orthorhombic ordered In0.75Ga0.25P0.25Sb0.75 in Pmm2, orthorhombic by GGA-PBEsol => isotropic shear modulus μ (Hill approximation) 24.52 GPa, aggregate Young's modulus Y (VRH) 63.15 GPa
tetragonal ordered Mg0.5Hg0.5S0.25Se0.25Te0.5 in P4mm, tetragonal by rev-vdW-DF2 => near-Fermi-level density of states (DOS, window half-width ≈ 0.2 eV) 0.260 states/eV per atom
SrNiGeO4 in Pnma by r²SCAN => total magnetic moment per atom 0.0 μB/atom
tetragonal ordered PbZr0.5Ti0.5O3 in I4mm, tetragonal, -1.5% biaxial strain in the (001) plane by GGA-PBEsol => strain perpendicular to the (001) plane 2.676 %
Ni2PClBr2, two-dimensional (2D) nanosheet, +3% uniaxial strain in its plane, at right angles to a shortest lattice vector, other dimensions held by GGA-PBEsol => total magnetic moment per atom 0.2 μB/atom
tetragonal NiAuO2 in P-4m2, tetragonal, +3.6% uniaxial strain along [110] by PET-OMat-S (machine-learned potential) => strain energy per atom 0.899 meV/atom, uniaxial stress (+ tensile, − compressive) 0.634 GPa
orthorhombic ordered AgIn0.5Ga0.5Te2 in Aem2, orthorhombic by SevenNet-l3i5 (machine-learned potential) => transverse elastic wave velocity in the polycrystal 1.381 km/s, Debye temperature ΘD from the average sound velocity 143.5 K
NiBi2Te4, sheet by WC => near-Fermi-level density of states (DOS, window half-width ≈ 0.2 eV) 0.817 states/eV per atom
β-tin monosulfide, +1.6% uniaxial strain along [001] by rev-vdW-DF2 => maximum distance from S to its first-shell neighbors 2.919 Å, average lateral strain -0.472 %
rhombohedral Al2Ru4NbTi in R-3m, rhombohedral by GGA-PBE => bulk elastic modulus 220 GPa
L10 FeNi by GGA-PBE => total magnetic moment per atom 1.7 μB/atom; vs experiment: FeNi (alloy, Fm-3m): saturation moment per atom = 1.64 μB (magnetic induction)
trigonal HfSiC2 in P3m1, trigonal, +1.5% shear strain between [1-100] and [0001] by GW (G₀W₀@PBE) => calculated minimum direct energy gap 1.607 eV
beta-silicon nitride in P63/m, hexagonal by SevenNet-0 (machine-learned potential) => atomic volume 11 Å3/atom; vs experiment: volume = 10.39 Å³/atom (150 K, diffraction)
t-hafnium oxide by r²SCAN0 => calculated VBM–CBM gap 7.4 eV; vs experiment: HfO2 (monoclinic, P21/c): band gap = 6.0 eV (approximate)
Al2SeS in P-6m2, +3% biaxial strain in the (0001) plane by HSE06@PBE => calculated minimum direct energy gap 2.528 eV
trigonal AlGaBAs3 in P3m1, trigonal by LDA => elastic stiffness c13 46.34 GPa, elastic stiffness c33 207.7 GPa, elastic stiffness c44 45.07 GPa, Poisson's ratio (Hill) 0.253, Vickers hardness (empirical model) 7.848 GPa, isotropic aggregate VP 5.743 km/s
hexagonal ordered Ta0.5Nb0.5N in P-6m2, hexagonal, +2% uniaxial strain along [0001] by GGA-PBE => a 2.943 Å, c-axis lattice parameter 5.892 Å, theoretical density 11.34 g/cc, mean nearest-neighbour distance 2.247 Å, shortest N–neighbor distance in the first coordination shell 2.246 Å, maximum distance from N to its first-shell neighbors 2.252 Å
rhombohedral Zr4HfC2N3 in R3m, rhombohedral, at 8 GPa by GGA-PBEsol (remark: doubtful) => near-Fermi-level density of states (DOS, window half-width ≈ 0.2 eV) 0.235 states/eV per atom
trigonal Sn2VTaS6TeSe in P3m1, trigonal, +2.4% biaxial strain in the (0001) plane, other dimensions held by HSEsol => calculated VBM–CBM gap 0.0 eV
ZnCdSn2O6 in R3 by GGA-PBE => atomic volume 13 Å3/atom
orthorhombic ordered Mg0.75Zn0.25O in Cmmm, orthorhombic by SevenNet-l3i5 (machine-learned potential) => total-energy difference E − E_P4/mmm -0.42 meV/atom
tetragonal FeCdO2 in P4/mmm, tetragonal by revPBE => total magnetic moment per atom 0.8 μB/atom
monoclinic ordered Si0.125Ge0.875 in Cm, monoclinic, +2% biaxial strain in the (010) plane, other dimensions held by GFN1-xTB (tight binding) => calculated VBM–CBM gap 0.0 eV
monoclinic IrPtRu2Si4 in Pm, monoclinic by r²SCAN (remark: doubtful: it includes the strain energy of another functional's geometry) => formation energy -0.7 eV atom⁻¹